Task: estimate the DFT (r2SCAN) result for WSi<sub>2</sub>N<sub>4</sub> (P6<sub>3</sub>/mmc, #194).
Answer: volume 10 Å³/atom

Task: estimate the r2SCAN+rVV10 result for HfSnS<sub>3</sub> (Pnma, #62).
Answer: volume 24 Å³/atom
As measured, HfSnS3 (Pnma) has a volume of 23.42 Å³/atom (diffraction).